compound  symmetry  system  observed  method  result
hafnium(IV) selenide  P6_3/mmc, #194  -  -  PBE+D3(BJ)  G_Hill 18.58 GPa; Young's modulus E in the Hill approximation 48.17 GPa; ΔE vs. 1T structure 176.3 meV atom⁻¹
La2TaNbO8  C2, #5  -  -  MACE-MPA-0 (machine-learned potential)  G_Hill 44.40 GPa; Young's modulus E in the Hill approximation 117.6 GPa; Voigt-Reuss-Hill Poisson ratio ν_VRH 0.325; speed of sound (longitudinal, polycrystalline) 5.083 km s⁻¹; shear sound speed (polycrystalline) 2.590 km s⁻¹; Debye temperature (elastic) 356.7 K
ilmenite-type ZnGeO3  R-3  -  -  PET-OMat-S (machine-learned potential)  G_Hill 49.48 GPa; Young's modulus E in the Hill approximation 134.8 GPa; elastic tensor component C11 322.8 GPa; elastic tensor component C12 140.2 GPa; elastic tensor component C13 81.43 GPa; elastic tensor component C33 241.5 GPa
fluorite-type PtAl2  Fm-3m  -  -  PET-OMat-S (machine-learned potential)  G_Hill 20.01 GPa; Young's modulus E in the Hill approximation 57.15 GPa; elastic tensor component C11 151.0 GPa; elastic tensor component C12 122.6 GPa; elastic tensor component C44 25.24 GPa
MgHgSeTe  R3m, #160  -  -  PBE  G_Hill 13.68 GPa; Young's modulus E in the Hill approximation 36.59 GPa; elastic tensor component C11 62.92 GPa; elastic tensor component C12 29.98 GPa; elastic tensor component C13 23.48 GPa
ZrTiSiGe  Pmmm, #47  -  -  PET-OMAD-S (machine-learned potential)  G_Hill 36.31 GPa; Young's modulus E in the Hill approximation 98.96 GPa; Voigt-Reuss-Hill Poisson ratio ν_VRH 0.363; speed of sound (longitudinal, polycrystalline) 5.278 km s⁻¹; shear sound speed (polycrystalline) 2.450 km s⁻¹; Debye temperature (elastic) 323.0 K
CsKMnF6  F-43m, #216  -  -  MACE-MPA-0 (machine-learned potential)  G_Hill 14.02 GPa; Young's modulus E in the Hill approximation 36.43 GPa; elastic tensor component C11 47.02 GPa; elastic tensor component C12 21.86 GPa; elastic tensor component C44 15.07 GPa; Voigt-Reuss-Hill Poisson ratio ν_VRH 0.299
Al3PAs2  Cmc21  -  -  PET-OMat-S (machine-learned potential)  G_Hill 42.25 GPa; Young's modulus E in the Hill approximation 105.9 GPa; Voigt-Reuss-Hill Poisson ratio ν_VRH 0.253; Vickers hardness (empirical model) 6.379 GPa; speed of sound (longitudinal, polycrystalline) 6.310 km s⁻¹; shear sound speed (polycrystalline) 3.629 km s⁻¹
In3Ga2P5  R3m, #160  -  -  PET-OMat-S (machine-learned potential)  G_Hill 35.73 GPa; Young's modulus E in the Hill approximation 90.28 GPa; elastic tensor component C11 115.1 GPa; elastic tensor component C12 39.14 GPa; elastic tensor component C13 32.74 GPa; elastic tensor component C33 133.3 GPa
CeCuGeH  P-3m1, #164  in the CeCuSnH lattice  -  SevenNet-l3i5+D3(BJ) (machine-learned potential)  G_Hill 29.82 GPa; Young's modulus E in the Hill approximation 75.37 GPa; elastic tensor component C11 102.5 GPa; elastic tensor component C12 30.52 GPa; elastic tensor component C13 36.11 GPa; elastic tensor component C33 72.92 GPa
calcite-type gallium orthoborate  -  -  -  LDA  G_Hill 114.9 GPa; Young's modulus E in the Hill approximation 293.2 GPa; elastic tensor component C11 455.5 GPa; elastic tensor component C12 168.6 GPa; elastic tensor component C13 124.2 GPa
FeSi-type ruthenium monosilicide  P2_13, #198  -  -  r2SCAN  G_Hill 113.3 GPa; Young's modulus E in the Hill approximation 290.5 GPa; elastic tensor component C11 323.2 GPa; elastic tensor component C12 171.8 GPa; elastic tensor component C44 148.4 GPa
zinc blende mercury(II) telluride  -  -  shear modulus = 14.7 GPa, Young's modulus = 39.4 GPa (290 K, Hill average from single-crystal stiffnesses), C11 = 54.8 GPa (zincblende, 290 K), C12 = 36.6 GPa (cubic), C44 = 22.2 GPa, Poisson's ratio = 0.344 (isotropic average of measured elastic constants)  PBEsol  G_Hill 13.92 GPa; Young's modulus E in the Hill approximation 37.59 GPa; elastic tensor component C11 52.23 GPa; elastic tensor component C12 36.73 GPa; elastic tensor component C44 20.59 GPa; Voigt-Reuss-Hill Poisson ratio ν_VRH 0.350
Mg3SiGe2N6  P31c  -  -  PET-OMat-S (machine-learned potential)  G_Hill 77.06 GPa; Young's modulus E in the Hill approximation 193.7 GPa; ω_max(Γ) of the simulation cell 991.2 cm⁻¹; ΔE relative to the P31m ordered structure (67% unlike pairs) 2.792 meV atom⁻¹
IrCoSi2  Pmn2_1, #31  -  -  PET-OMat-S (machine-learned potential)  G_Hill 85.49 GPa; Young's modulus E in the Hill approximation 223.9 GPa
zinc blende SiGe  -  -  -  PBE  G_Hill 55.32 GPa; Young's modulus E in the Hill approximation 133.1 GPa; ΔE relative to P3m1 1.02 meV atom⁻¹
germanium  I4/mmm, #139  -  Ge (Fd-3m): shear modulus = 54.8 GPa, Young's modulus = 133 GPa (single crystal, 298 K, whisker, along its axis)  GFN1-xTB (tight binding)  G_Hill 27.23 GPa; Young's modulus E in the Hill approximation 71.81 GPa; elastic tensor component C11 95.83 GPa; elastic tensor component C12 50.46 GPa; elastic tensor component C13 46.50 GPa; elastic tensor component C33 117.6 GPa
SnSi7  P-43m, #215  in the GeSi7 lattice  -  MACE-MPA-0 (machine-learned potential)  G_Hill 34.12 GPa; Young's modulus E in the Hill approximation 92.56 GPa; elastic tensor component C11 137.5 GPa; elastic tensor component C12 92.51 GPa; elastic tensor component C44 45.08 GPa
zinc metasilicate  R32, #155  -  -  PBEsol  G_Hill 87.36 GPa; Young's modulus E in the Hill approximation 232.8 GPa; elastic tensor component C11 367.1 GPa; elastic tensor component C12 219.3 GPa; elastic tensor component C13 119.2 GPa
Al2PAs  R3m, #160  -  -  PET-MAD-S 1.6 (machine-learned potential)  G_Hill 43.15 GPa; Young's modulus E in the Hill approximation 108.1 GPa; elastic tensor component C11 138.7 GPa; elastic tensor component C12 44.21 GPa; elastic tensor component C13 35.17 GPa; elastic tensor component C33 149.3 GPa
Ge5Si9  R3m  -  -  PBEsol  G_Hill 58.10 GPa; Young's modulus E in the Hill approximation 141.9 GPa; elastic tensor component C11 170.3 GPa; elastic tensor component C12 47.28 GPa; elastic tensor component C13 37.48 GPa
Sn2ZrHfO6  R3m, #160  -  -  MACE-MPA-0 (machine-learned potential)  G_Hill 45.59 GPa; Young's modulus E in the Hill approximation 120.9 GPa; elastic tensor component C11 213.3 GPa; elastic tensor component C12 108.0 GPa; elastic tensor component C13 71.27 GPa; elastic tensor component C33 146.8 GPa
Mg2CdZnO4  P4/mmm, #123  -  -  PBEsol  G_Hill 79.34 GPa; Young's modulus E in the Hill approximation 204.0 GPa; elastic tensor component C11 247.9 GPa; elastic tensor component C12 115.5 GPa; elastic tensor component C13 112.5 GPa
Ba2ZrRuO6  Fm-3m, #225  -  -  MACE-MPA-0 (machine-learned potential)  G_Hill 81.26 GPa; Young's modulus E in the Hill approximation 208.8 GPa; Voigt-Reuss-Hill Poisson ratio ν_VRH 0.285; speed of sound (longitudinal, polycrystalline) 6.429 km s⁻¹; shear sound speed (polycrystalline) 3.525 km s⁻¹; Debye temperature (elastic) 482.1 K